DFT results

compound, space group, case, theory, remark, result, experimental value
GeC, "P2/m, #10", -, HSE06+D3(BJ), -, calculated widest gap near the Fermi level 0.443 eV; calculated gap between filled and empty levels 0.443 eV, -
dolomite-type BaB2SnO6, -, "point defect In_Sn, sublattice concentration 1/4", HSE06 hybrid DFT, -, calculated widest gap near the Fermi level 5.204 eV; calculated gap between filled and empty levels 0.000 eV; net spin moment of the cell 1 μB; largest spin moment on one atom 0.096 μB, -
Ag2Zn3Al2, "C2/m, #12", -, r2SCAN meta-GGA, -, density of states within about 0.4 eV of the Fermi level 0.294 states/eV per atom, -
Sr5InGa5, P-6m2, "neutral Ga interstitial, 33-atom cell", DFT (PBEsol), -, largest shift of a host atom 0.650 Å, -
Ba2TaS2Se2, I4/mmm, -, DFT (PBEsol), -, density of states within about 0.2 eV of the Fermi level 0.473 states/eV per atom; shear modulus (Hill average) 32.22 GPa; Young's modulus (Hill average) 83.14 GPa; elastic constant C11 151.1 GPa; elastic constant C12 41.34 GPa; elastic constant C13 27.73 GPa, -
RbTaP2O8, "C2/m, #12", "point defect v_P^{×}, 36-atom simulation cell, with respect to the elemental phases", SevenNet-l3i5 (machine-learned potential), -, formation energy 10.94 eV, -
ZrNbCAs, "P-3m1, #164", "(11-20)-oriented surface, 5.0 Å thin film", optB88-vdW, doubtful: it includes the strain energy of another functional's geometry, surface energy 2.30 J/m2, -
SrTaNO2, "I4cm, #108", -, DFT (PBEsol), doubtful, static dielectric constant 45.2, "SrTaNO2 (alloy, I4/mcm): static permittivity = 80 (film, capacitance)"
Sr3Gd4O9, "R3, #146", "point defect v_O^{×} (site 1 of 3), 32-atom simulation cell, with respect to the elemental phases", r2SCAN meta-GGA, doubtful: it includes the strain energy of another functional's geometry, formation energy 6.53 eV, -
MgSc2B6, -, "film with its surfaces parallel to the (10-10) planes, thickness ≈ 14 Å, indexed as {11-20} in the underlying hexagonal cell", HSE06 hybrid DFT, doubtful, work function 3.85 eV, -
MgVI4, -, "point defect Va_I^{×} (next to 1 Mg and 2 V) in a sheet, supercell size: 36 atoms", DFT (PBEsol), -, net spin moment of the cell 19 μB; largest spin moment on one atom 2.889 μB, -
Tl5In3C6, Pm, -, HSE06 hybrid DFT, doubtful: it includes the strain energy of another functional's geometry, formation energy 1.40 eV/atom, -
MoMnGaN, "P-3m1, #164", "point defect Mo_Mn^{×}, 32-atom simulation cell, with respect to the elemental phases", PET-OMat-S (machine-learned potential), -, formation energy 0.56 eV, -
YScSb2, "Pmmn, #59", "(100)-oriented surface, 8.4 Å thin film", DFT (PBEsol), -, work function 4.06 eV, -
CoNi2Ga3, "P4/mmm, #123", "point defect Mn_Co, sublattice concentration 1/4", DFT (PBEsol), -, density of states within about 0.4 eV of the Fermi level 0.579 states/eV per atom; spin polarisation near the Fermi level 2.50 %; net spin moment of the cell 0.260 μB; largest spin moment on one atom 0.351 μB, -
InSbTe2, "R-3m, #166", "(10-10)-oriented surface, 6.4 Å thin film", HISS, doubtful: it includes the strain energy of another functional's geometry, surface energy 0.18 J/m2, -
Co5NiGa6, Cmmm, -, WC, doubtful: it includes the strain energy of another functional's geometry, formation energy -0.27 eV/atom, -
BaIrRhO6, "P312, #149", -, vdW-DF3-opt1, "doubtful: the average over energy may be far from the value at the Fermi level itself, and can even change the other way", density of states within about 0.4 eV of the Fermi level 0.627 states/eV per atom, -
ScAgZn2, "Fm-3m, #225", "(110)-oriented surface, 18.0 Å thin film", r2SCAN meta-GGA, -, calculated band gap 0.00 eV, -
4H(a)-TaSe2, -, "point defect O_Se (site 3 of 4), 3.12% O-doped", r²SCAN+D3(BJ), -, lattice constant a 3.435 Å; lattice constant c 25.67 Å; mean distance from the doped site to its 3 nearest neighbours 2.066 Å; change in volume per atom -0.791 %, -
Ca4YSe5, "I4/m, #87", -, HSE06 hybrid DFT, -, density of states within about 0.2 eV of the Fermi level 0.218 states/eV per atom, -
Y3Sc2AlN6, C2/m, "(010) surface, 14.7 Å film", HISS, -, ionization energy 3.41 eV, -
RhZn8, I4/mmm, "(100) surface, 8.2 Å film", r2SCAN meta-GGA, -, surface energy 1.06 J/m2, -
Zr2PtSi2, "Immm, #71", "(100)-oriented surface, 5.7 Å thin film", PET-MAD-S 1.6 (machine-learned potential), -, surface energy 2.37 J/m2, -